Simulation summary

We ran hybrid DFT (HSE06) on KAu(SH)₂ (C2) and found that its calculated E_gap is 4.2 eV.
We ran GW (G₀W₀@r2SCAN) on Li₂SrGeS₄ (I-42m) and found that its calculated E_gap is 4.0 eV. Measurements on it find an optical gap of 3.75 eV (at an unstated temperature, from the absorption edge).